Simulation summary

zinc-blende BP, at 4 GPa by HSE -> theoretical Eg 2.04 eV [experiment: BP (F-43m) at ambient pressure: band gap 2.0 eV (300 K)]
AlBAs2 (space group P-4m2), +1% uniaxial strain along [100], other dimensions held by HSE06@PBE -> theoretical Eg 1.28 eV
MoTiSiC (space group P63mc) by MACE-MPA-0 (machine-learned potential) -> G_VRH 95.61 GPa, VRH Young's modulus 240.6 GPa, elastic stiffness c11 331.4 GPa, elastic stiffness c12 116.0 GPa, elastic stiffness c13 114.5 GPa, elastic stiffness c33 193.1 GPa
AlScN2 (space group P-4m2), (100) plane strained biaxially by -0.75% by GGA-PBEsol -> effective mass of electrons 0.60 m0
cubic CsSrCl3 (space group Pm-3m) by mBJ -> theoretical Eg 7.34 eV
GeSiC2 (space group P-4m2), +2% biaxial strain in the (100) plane by HSE06@PBE -> theoretical minimum direct energy gap 2.517 eV
Pb2NH (space group R-3m) by GGA-PBEsol -> theoretical Eg 0.00 eV
rutile-type SiO2, uniaxial [100] strain of +1% by RPBE+D3 -> theoretical minimum direct energy gap 5.122 eV [experiment: unstrained SiO2 (P42/mnm): optical gap 8.75 eV (single crystal, 290 K, optical absorption threshold)]
face-centered cubic Pd, at 2 GPa by PET-OMAD-S (machine-learned potential) -> cell volume per atom 14.4 Å³/atom [experiment: Pd (Fm-3m) at ambient pressure: volume 14.71 Å³/atom (diffraction)]
CsCl-type IrY by GGA-PBEsol -> density ρ 12.05 g/cc, average nearest-neighbour interatomic distance 2.930 Å, length of lattice vector a 3.384 Å, mean distance between the yttrium site and the 8 closest atoms 2.930 Å [experiment: a = 3.4 Å]
MoNbCSi (space group P3m1), in the WMoCSi lattice by r²SCAN -> resistivity–mean free path product in the basal plane 12.22 10⁻¹⁶ Ω m², ρλ along the c-axis 10.42 10⁻¹⁶ Ω m²
Ba2N (space group R-3m), (0001) plane strained biaxially by +1.2% by r²SCAN -> length of lattice vector a 4.061 Å, unit-cell edge length c 22.88 Å, density ρ 4.400 g/cc, average nearest-neighbour interatomic distance 2.771 Å, minimum first-shell distance around N 2.771 Å, largest N–ligand distance in the first coordination shell 2.771 Å [experiment: unstrained Ba2N (R-3m): a = 4.029, c = 22.425 Å (293 K)]
BGaAl2N4 (space group I-4) by PET-OMat-S (machine-learned potential) -> G_VRH 145.7 GPa, VRH Young's modulus 356.7 GPa, elastic stiffness c11 348.9 GPa, elastic stiffness c12 149.2 GPa, elastic stiffness c13 153.5 GPa, elastic stiffness c33 332.0 GPa
2H-AlN, at 2 GPa by GGA-PBEsol -> compression modulus 209 GPa [experiment: AlN (wurtzite, P63mc) at ambient pressure: bulk modulus 210 GPa (derived from measured elastic constants)]
Li2Zn2AsP (space group P-4m2), 2 + 2 superlattice by GGA-PBEsol -> κl,avg (300 K) 5.683 W m-1 K-1, κph(300 K) perpendicular to the c axis 5.905 W m-1 K-1, lattice thermal conductivity parallel to c (300 K) 5.238 W m-1 K-1, average lattice thermal conductivity of the isotopically pure crystal at 300 K 5.758 W m-1 K-1
A15 V3Sb by PW91 (remark: doubtful) -> electronic DOS in a window of about ±0.2 eV centered on the Fermi energy 0.604 states/eV per atom
antifluorite Li2S (space group Fm-3m) by GGA-PBEsol -> cell volume per atom 15.1 Å³/atom [experiment: volume 15.62 Å³/atom (diffraction)]
AlNbMoC (space group P-6m2) by SevenNet-l3i5 (machine-learned potential) (remark: without LO-TO splitting) -> highest Γ-point phonon frequency 522 cm⁻¹
antifluorite Li2Se, at 4 GPa by WC -> effective mass of electrons 0.35 m0
tetragonal LaC2 (space group I4/mmm), +2.4% (001) biaxial strain, out-of-plane dimension fixed by r²SCAN -> electronic DOS in a window of about ±0.2 eV centered on the Fermi energy 0.345 states/eV per atom, average band velocity magnitude at EF 7.259 10⁵ m/s, Drude plasma energy ħω_p averaged over directions 5.523 eV, bare in-plane plasma frequency ωp,ab 4.977 eV, Drude plasma frequency for light polarized along c 6.479 eV, directionally averaged resistivity–mean free path product 13.27 10⁻¹⁶ Ω m²
AuAgCd2 (space group Fm-3m) by GGA-PBEsol (remark: without LO-TO splitting) -> highest Γ-point phonon frequency 133 cm⁻¹
wurtzite GaN (space group P63mc), (0001) plane strained biaxially by -1.5% by GGA-PBEsol -> compression modulus 209 GPa [experiment: unstrained GaN (hexagonal, P63mc): bulk modulus 188 GPa]
L12 ZrAl3 (space group Pm-3m) by GGA-PBEsol -> cell volume per atom 16.9 Å³/atom [experiment: ZrAl3 (I4/mmm): volume 17.26 Å³/atom (diffraction)]
rock-salt YS (space group Fm-3m) by GGA-PBEsol -> density ρ 4.941 g/cc, average nearest-neighbour interatomic distance 2.729 Å, length of lattice vector a 5.458 Å, mean distance between the yttrium site and the 6 closest atoms 2.729 Å [experiment: density 4.92 g/cm³ (cubic), a = 5.5 Å (NaCl structure)]